crystal	space group	system	experiment	method	remark	result
Ta3Al2C	P4132	-	-	r2SCAN, for the best-conducting or the mean polarisation	above a zero of ε1 at 0.14 eV that is too damped to count	lowest plasmon energy (best-conducting or mean polarization) 19.81 eV
(310)-oriented Al<sub>4</sub>Ag<sub>8</sub>La surface	I4/mmm	-	-	r2SCAN	-	electron work function 4.16 eV
CdLuF<sub>5</sub>	R-3	-	-	PBE0	-	atomic volume 13.2 Å³/atom
HfMgCu<sub>2</sub>O<sub>4</sub>	P2/m	-	-	r2SCAN, quasi-harmonic to first order	-	r2SCAN-calculated average linear thermal expansivity at T = 300 K 3.8 ×10⁻⁶ K⁻¹; r2SCAN average linear TEC in the range 300–1000 K 5.3 ×10⁻⁶ K⁻¹; r2SCAN-calculated mean Grüneisen constant at 300 K 0.56; (∂P/∂T)_V at 300 K (r2SCAN) 1.46 MPa/K
magnesium orthovanadate (Mg<sub>3</sub>V<sub>2</sub>O<sub>8</sub>)	R-3m	-	-	Boltzmann equation in the hybrid HSE06	-	HSE06 BTE fraction of phonon thermal conductivity arising from intermode tunneling at 300 K 7.14 %; HSE06 Boltzmann-transport lattice thermal conductivity anisotropy (highest/lowest direction) at 300 K 1.29; lattice contribution to the thermal conductivity at 300 K, minimized over direction (Boltzmann equation, HSE06 hybrid functional) 6.52 W/mK; HSE06 average phonon linewidth-to-frequency ratio at 300 K 1.9 %; orientationally averaged κ<sub>ph</sub> at T = 300 K from the BTE with HSE06 force constants 7.14 W/mK
Co<sub>2</sub>Ge<sub>3</sub>Te<sub>3</sub>	R-3	temperature: 600, bands: hse06, doping: 21	-	Boltzmann transport with scattering in proportion to the density of states (r2SCAN's bands fitted to HSE06's, with spin-orbit coupling)	-	thermopower at 600 K for electron doping of 10²¹ cm⁻³ in the DOS scattering model -87 μV K⁻¹; thermopower at 600 K for hole doping of 10²¹ cm⁻³ in the DOS scattering model -41 μV K⁻¹
Hf<sub>7</sub>CeO<sub>16</sub>	P1	-	-	HSE06	without LO-TO splitting	highest-frequency Γ mode without LO–TO splitting 735 cm^-1
TiNiCu<sub>2</sub>O<sub>4</sub>	Pbcm	-	-	r2SCAN+U	-	heat of formation -1.76 eV per atom
Sc<sub>2</sub>OSe<sub>2</sub>	C2/m	-	-	r2SCAN+rVV10	-	atomic volume 18.7 Å³/atom
NaSbTeO<sub>6</sub>	P321	-	-	r2SCAN+rVV10	-	heat of formation -1.50 eV per atom
LiN	Pnma	-	-	r2SCAN	-	atomic volume 8.4 Å³/atom
FeMn<sub>2</sub>B<sub>4</sub>	Immm	-	-	r2SCAN	-	density 6.04 g/cm³; formation energy ΔE<sub>cp</sub> relative to the most competing phases 87 meV atom⁻¹; E<sub>coh</sub> 5.39 eV per atom; total DOS at the Fermi energy 0.34 per eV per atom
Fe<sub>4</sub>CsTe<sub>4</sub>	C2/m	-	-	r2SCAN	-	magnetic moment 0.00 μ_B/atom
(013)-oriented AlPd<sub>2</sub>Sr<sub>2</sub> surface	Immm	-	-	r2SCAN	-	surface formation energy 0.81 J m-2
HfCaGe<sub>2</sub>S<sub>6</sub>	R3	-	-	HSE06	-	calculated minimum vertical gap between the valence and conduction bands 2.32 eV
NaBiSe2	I41/amd	-	-	HSE06 with spin-orbit coupling where it matters, over all directions	-	effective mass of electrons 0.10 m₀
Ga<sub>2</sub>Cu	Fm-3m	-	Ga2Cu (P4/mmm): volume 15.59 Å³/atom (diffraction)	r2SCAN	-	atomic volume 15.8 Å³/atom
wurtzite aluminium arsenide	P6<sub>3</sub>mc	temperature: 300	AlAs (sphalerite, F-43m): thermal conductivity 84 W/(m K) (300 K)	Boltzmann equation in the hybrid HSE06	-	orientationally averaged κ<sub>ph</sub> at T = 300 K from the BTE with HSE06 force constants 80.66 W/mK; lattice contribution to the thermal conductivity at 300 K, minimized over direction (Boltzmann equation, HSE06 hybrid functional) 79.58 W/mK; HSE06 Boltzmann-transport lattice thermal conductivity anisotropy (highest/lowest direction) at 300 K 1.02; mean ratio of phonon linewidth to phonon frequency at 300 K from the Boltzmann equation with HSE06 force constants 0.26 %; HSE06 BTE fraction of phonon thermal conductivity arising from intermode tunneling at 300 K 0.04 %
beta-As2Te3	R-3m	-	As2Te3 (monoclinic, C2/m): formation enthalpy -37.7 kJ/mol (298.15 K)	r2SCAN+rVV10	-	heat of formation 0.01 eV per atom
In<sub>2</sub>Pt<sub>2</sub>Sc	P6<sub>3</sub>/mmc	-	-	r2SCAN	-	density 10.32 g/cm³; formation energy ΔE<sub>cp</sub> relative to the most competing phases 93 meV atom⁻¹; E<sub>coh</sub> 4.84 eV per atom; total DOS at the Fermi energy 0.75 per eV per atom
calcium metavanadate (CaV<sub>2</sub>O<sub>6</sub>)	C2/m	-	-	r2SCAN	-	heat of formation -2.80 eV per atom
SnCuMg	Pnma	-	-	r2SCAN+rVV10	-	heat of formation -0.14 eV per atom
SrC<sub>2</sub>N<sub>4</sub>H<sub>2</sub>	C2/c	-	-	r2SCANh	-	heat of formation -0.46 eV per atom
Sn<sub>2</sub>Ru<sub>2</sub>Fe<sub>2</sub>TaY	P-4m2	-	-	r2SCAN	-	largest atomic magnetic moment 2.64 μ_B; J<sub>s</sub> 0.00 T; magnitude of the spin polarization at the Fermi level 0.00 %; magnetic energy difference ΔE = E<sub>other</sub> − E<sub>FM</sub> (lowest-energy other order) -114.7 meV per magnetic atom
Sn<sub>2</sub>MgCaO<sub>6</sub>	R3	-	-	r2SCAN	-	density 5.40 g/cm³; formation energy ΔE<sub>cp</sub> relative to the most competing phases 25 meV atom⁻¹; E<sub>coh</sub> 5.12 eV per atom
PtBa<sub>4</sub>	Cmmm	start: r²SCAN	-	G₀W₀@r2SCAN	-	G0W0 electron lifetime at 2 eV 2.6 fs; G₀W₀ IMFP for 2 eV electrons 0.8 nm; inelastic lifetime τ of 2 eV holes in the G0W0 approximation 1.3 fs; inelastic mean free path (IMFP) of 2 eV holes from G₀W₀ 0.3 nm; G₀W₀ IMFP for 5 eV electrons 0.3 nm
(201)-oriented AlZnSiN<sub>3</sub> surface	P2<sub>1</sub>	-	-	r2SCAN	-	surface formation energy 2.14 J m-2
(01-12)-oriented SnRhRu<sub>3</sub>Sc<sub>3</sub> surface	R-3m	-	-	r2SCAN	-	electron work function 3.97 eV
Ta<sub>3</sub>AlS<sub>6</sub>	P6<sub>3</sub>22	temperature: 300	-	Boltzmann equation in r2SCAN	-	r2SCAN Boltzmann-equation mean phonon linewidth relative to frequency at 300 K 0.47 %; wave-like tunneling fraction of the lattice thermal conductivity at 300 K from the Boltzmann transport equation with r2SCAN 1.17 %
Zr8Ta3SbO26	Pnc2	-	-	PBEsol	-	magnetic moment 0.00 μ_B/atom
Li2BeF4	Cmcm	-	Li2BeF4 (R-3): volume 10.82 Å³/atom (diffraction)	r2SCAN	-	atomic volume 9.1 Å³/atom
MgCa<sub>2</sub>N	R-3m	-	-	r2SCAN	-	atomic volume 23.9 Å³/atom